[r²SCAN+D3(BJ)] rhombohedral BiSbTe3 (space group #166), sheet, 2 monolayers: electron affinity = 4.24 eV
[PBEsol] TaMo3N4 (space group P-6m2): lattice parameter a = 2.858 Å, unit-cell edge length c = 11.35 Å
[HSE03] trigonal SSe3Sn2 (space group #164), niobium substitutional on tin (next to 6 Se), dopant: Nb, 25% (remark: doubtful): total magnetic moment per cell = 0.120 μB, largest on-site spin moment = 0.121 μB
[PBEsol] monoclinic C3GeSi8 (space group #6): theoretical density = 3.050 g/cc, mean nearest-neighbour distance = 1.983 Å, lattice parameter a = 7.352 Å, b-axis length = 3.133 Å, unit-cell edge length c = 8.229 Å, ∠(a, c) of the conventional cell = 106.7 °
[PBEsol] rhombohedral ClLuPSc (11-20) surface (space group #160), film 7.6 angstroms in thickness: specific surface energy = 1.16 J m⁻²
[mBJ] rhombohedral AsLi2O6Sb (space group #146) (remark: doubtful): harmonic average of the effective mass of holes over crystal directions = 3.965 m₀
[PBEsol] stannite Cu2S4SnZn: calculated energy gap between occupied and unoccupied states = 0.023 eV
[LDA] ZnO (space group P42/mnm): lattice parameter a = 5.440 Å, unit-cell edge length c = 3.212 Å, theoretical density = 5.687 g/cc, mean nearest-neighbour distance = 1.914 Å, minimum interatomic distance = 1.914 Å [experimental value: ZnO (wurtzite, P63mc): density 5.675 g/cm³ (298 K, X-ray)]
[PBE] γ-AlH3 (010) surface, film 7.3 angstroms in thickness (remark: doubtful: the cells may differ in a second way, such as a distortion that only some of them made, so their differences needn't come from the stated change): calculated smallest direct gap = 2.777 eV [experimental value: bulk AlH3 (R-3c): optical gap 3.72 eV (powder, UV-vis diffuse reflectance absorption edge)]
[PBEsol] YScAl4N6 (space group Cm), C substituting for N (site 2 of 4), 1 in 18: substitution energy = 4.68 eV
[PBE] ScGaAlN3 (space group P3m1), neutral N interstitial, 36-atom cell, from the pure elements: formation energy E_f = 2.54 eV
[SCAN] cubic InP (space group #216): calculated smallest direct gap = 0.762 eV [experimental value: band gap 1.34 eV (zinc blende, 300 K)]